DFT results

SevenNet-l3i5 (machine-learned potential) gives rock-salt LuN a V/N of 13 Å^3/atom. In experiments on it, the volume is 13.53 Å³/atom (diffraction).